Q: What does PBEsol give for PbPdTi in #216?
A: The elastic stiffness coefficient c$_{44}$ is 47.91 GPa, the Hill-averaged Poisson ratio is 0.346, the longitudinal acoustic velocity (polycrystalline average) is 4.212 km/s, the v$_t$ (polycrystal) is 2.043 km/s and the Debye temperature derived from elastic moduli is 251.3 K.

Task: estimate the rev-vdW-DF2 result for LaNaO$_6$Ti$_2$ in #146.
Answer: formation energy per atom -3.27 eV atom⁻¹

Task: estimate the PBEsol result for Li$_3$P$_2$Y in #164.
Answer: bulk modulus 66 GPa

Task: estimate the LDA result for chalcopyrite AlCuSe$_2$ in #122 (under uniaxial strain of +2.25% in the [110] direction).
Answer: theoretical direct band gap 0.959 eV
Experimentally, unstrained AlCuSe2 (chalcopyrite, I-42d) has a band gap of 2.7 eV (direct).

Q: What does PET-OMAD-S (machine-learned potential) give for AlBiCdS in #160?
A: The modulus of rigidity (Hill average) is 17.14 GPa, the polycrystalline Young's modulus (Hill) is 45.71 GPa, the elastic stiffness coefficient c$_{11}$ is 75.34 GPa, the elastic stiffness coefficient c$_{12}$ is 34.56 GPa, the elastic stiffness coefficient c$_{13}$ is 27.49 GPa and the elastic stiffness coefficient c$_{33}$ is 81.87 GPa.

Q: What does PBEsol give for BaBiAsO6 in P312 (on the lattice of SrBiAsO6)?
A: The lowest ω$_{opt}$(Γ) (< 0 if imaginary) is 73.59 cm-1, the direction-averaged optical dielectric constant is 4.308, the n$_∞$ (orientational average) is 2.075 and the optical birefringence (extraordinary minus ordinary) is -0.309.

Task: estimate the HSE06 result for B$_2$GeMgO$_6$ in #148.
Answer: theoretical direct band gap 6.781 eV

Task: estimate the PBEsol result for Sn2Ge5Si in P3m1 (+3% uniaxial strain along [0001], other dimensions held) (remark: without LO-TO splitting).
Answer: top zone-centre optical mode 344 cm-1

Q: What does HSE06 give for In4PAsSb2 in Pmm2 (at 1.5 GPa)?
A: The theoretical energy gap is 0.46 eV.

Q: What does PBEsol give for CdSe$_8$SnZn$_6$ in #111?
A: The formation energy per atom is -0.53 eV atom⁻¹.

Q: What does HSE06 give for GaPt in #221?
A: The theoretical energy gap is 0.00 eV.
Measurements on GaPt (B20, P213) find a band gap of 0 eV (a metal, no gap).

Task: estimate the r2SCAN result for MoN$_2$ in #187 (biaxially strained by -2% in the (0001) plane).
Answer: lowest ω$_{opt}$(Γ) (< 0 if imaginary) 590.1 cm-1, directionally averaged lattice thermal conductivity κ$_L$ at room temperature 185.7 W/m·K, phonon thermal conductivity perpendicular to the c-axis at room temperature 169.2 W/m·K, lattice thermal conductivity parallel to c (300 K) 218.5 W/m·K and mean κ$_{lat}$ of the monoisotopic crystal at room temperature 261.7 W/m·K

Task: estimate the PBEsol result for CsRbCaThSe4 in P2/m.
Answer: volume per atom 32.5 Å^3/atom

Task: estimate the HSE06 result for Al$_4$As$_4$Ga$_2$NP in #8 ([001], [010] shear strain component = +1.5%).
Answer: mean nearest-neighbour (NN) spacing 2.207 Å, shortest Al nearest-neighbour distance 1.926 Å and largest Al–ligand distance in the first coordination shell 2.422 Å

Q: What does r2SCAN give for GaKSe$_2$ in #122?
A: The formation energy per atom is -1.09 eV atom⁻¹.

Q: What does HSE06 give for NbNi$_6$Si in #187 (keeping the NbNi$_6$Ga lattice)?
A: The DOS within ~0.2 eV of E$_F$ is 0.261 states/eV per atom.

Q: What does rVV10 give for Te4Sb3AsCl4 in Cm (-2% biaxial strain in the (001) plane) (remark: without LO-TO splitting)?
A: The top zone-centre optical mode is 200 cm-1.

Q: What does rev-vdW-DF2 give for Ba$_2$InSn$_3$ in #8?
A: The DOS within ~0.2 eV of E$_F$ is 0.538 states/eV per atom.

Task: estimate the r2SCAN result for BeCd$_2$Te$_4$Zn in #82.
Answer: theoretical density 5.618 g/cm3, mean nearest-neighbour (NN) spacing 2.583 Å, cell parameter a 6.255 Å, c-axis lattice parameter 12.23 Å and average Be-site bond length (4 nearest neighbors) 2.470 Å

Task: estimate the HSE06 result for Al$_2$NP in #31.
Answer: theoretical energy gap 1.10 eV

Q: What does PBEsol give for Po$_2$SSeZn$_4$ in #82?
A: The volume per atom is 25.3 Å^3/atom.

Q: What does HSE06 give for Br$_6$GeSr in #225?
A: The lowest ω$_{opt}$(Γ) (< 0 if imaginary) is -36.41 cm-1.

Task: estimate the r2SCAN result for cubic InN (biaxially strained by -1.6% in the (001) plane).
Answer: theoretical energy gap 0.00 eV
In experiments on unstrained InN (zincblende, F-43m), the band gap is 0.61 eV (direct).

Task: estimate the PBEsol result for RbKH₂I₄ in I222, no. 23.
Answer: volume per atom 35.2 Å^3/atom

Q: What does HSE06 give for Li$_2$S$_2$SeSi in #9?
A: The mean interatomic distance between selenium and its 4 nearest neighbouring atoms is 2.525 Å and the mean interatomic distance between sulfur and its 4 nearest neighbouring atoms is 2.325 Å.

Q: What does HSE12s give for Ca$_2$NiPdZn in #44?
A: The volume per atom is 20.7 Å^3/atom.

Q: What does r2SCAN give for Ga$_5$N$_3$PSb in #44?
A: The theoretical density is 5.721 g/cm3, the mean nearest-neighbour (NN) spacing is 2.124 Å, the cell parameter a is 3.503 Å, the b lattice parameter is 3.561 Å, the c-axis lattice parameter is 25.28 Å and the average N-site bond length (4 nearest neighbors) is 2.024 Å.

Q: What does OFR2 give for D019 Ir$_3$Mo (biaxially strained by -1.2% in the (11$\bar{2}$0) plane)?
A: The volume per atom is 14.1 Å^3/atom.
Experiment gives unstrained Ir3Mo (P63/mmc) a volume of 14.29 Å³/atom (diffraction).

Task: estimate the PBEsol result for HfVW$_2$ in #65.
Answer: lowest ω$_{opt}$(Γ) (< 0 if imaginary) 80.64 cm-1, electron-phonon coupling parameter 0.686 and electron mean free path λ (300 K) 4.933 nm

Task: estimate the PBEsol result for CSiSn in #44 (remark: without LO-TO splitting).
Answer: top zone-centre optical mode 603 cm-1

Q: What does r2SCAN give for Mg$_6$Te$_8$Zr in #225?
A: The theoretical density is 4.987 g/cm3, the mean nearest-neighbour (NN) spacing is 2.955 Å, the cell parameter a is 11.88 Å and the average Te-site bond length (first coordination sphere) is 2.965 Å.

Task: estimate the r2SCAN+SOC result for H$_2$Hf$_2$Pt in #139.
Answer: volume per atom 12.5 Å^3/atom